Simulation summary

V2NbO6 [P2_1]; r2SCAN; V/N: 11 Å³ per atom
Ni4GeAs [P2_1/m]; r2SCAN; V/N: 12 Å³ per atom
CrVO4-type InPO4 [Cmcm]; HSE06; V/N: 12 Å³ per atom [experiment: volume = 11.75 Å³/atom (diffraction)]
W2Ta3Sb [P4/nmm]; r²SCAN+rVV10; V/N: 19 Å³ per atom
V2Pb3O9 [P2_1/m]; r²SCAN+U; V/N: 15 Å³ per atom
Mn9Al [P4/mmm]; r2SCAN; V/N: 15 Å³ per atom
ZnOs3Sm2 [P6_3/mmc]; r2SCAN; V/N: 18 Å³ per atom
potassium metatitanate (K2TiO3) [Cmce]; r2SCAN; V/N: 18 Å³ per atom
V3Ni9Cu3Ga [P21/m]; r2SCAN; V/N: 11 Å³ per atom
Ti4MgC2N3 [R-3m]; r2SCAN; V/N: 10 Å³ per atom
PtNa [P-6m2]; r2SCAN; V/N: 17 Å³ per atom
Th2Te3Se3 [Pm]; r2SCAN; V/N: 33 Å³ per atom
molybdic oxide (MoO3) [P6_3cm]; r2SCAN; V/N: 15 Å³ per atom [experiment: MoO3 (Pnma): volume = 12.69 Å³/atom (diffraction)]
TiAlGaZnN4 [Pc]; r2SCAN; V/N: 11 Å³ per atom
Ir2Ti [Immm], treated as non-magnetic; r2SCAN; V/N: 15 Å³ per atom
ZnBe2Pt2 [P4/mbm]; revTPSS; V/N: 12 Å³ per atom
Pa2Ni9P [Pmmm]; r2SCAN; V/N: 13 Å³ per atom
RbNbOBr4 [C2]; r²SCAN+rVV10; V/N: 28 Å³ per atom
Ni4C [Pmma]; r2SCAN; V/N: 10 Å³ per atom
In14NbTe14 [P-1]; r²SCAN+rVV10; V/N: 34 Å³ per atom
ScCsTe2 [C2/c]; r2SCAN; V/N: 46 Å³ per atom
RbTaMoSeS3 [Pmm2]; r²SCAN+rVV10; V/N: 23 Å³ per atom
33R-carborundum [R3m]; HSE06; V/N: 10 Å³ per atom [experiment: SiC (P3m1): volume = 10.34 Å³/atom (diffraction)]
CoGeO4 [P-42_1m]; r2SCAN; V/N: 9 Å³ per atom
W4Bi11YTe4O42 [P1]; r²SCAN+U; V/N: 13 Å³ per atom
Sc3RuBr4 [Pnma]; r2SCAN; V/N: 27 Å³ per atom
barium cobalt arsenate (BaCo2(AsO4)2) [R-3]; r2SCAN; V/N: 13 Å³ per atom [experiment: volume = 13.08 Å³/atom (293 K, diffraction)]
half-Heusler SnCoTa [F-43m]; r2SCAN; V/N: 17 Å³ per atom
Co6FeGe3 [P2_1/m]; r2SCAN; V/N: 12 Å³ per atom
Nb8LaO14 [Pbam]; r2SCAN; V/N: 12 Å³ per atom
lithium metavanadate (LiVO3) [P2_1/c]; r²SCAN+U; V/N: 12 Å³ per atom
barium carbodiimide (BaCN2) [R-3m]; r²SCAN+rVV10; V/N: 16 Å³ per atom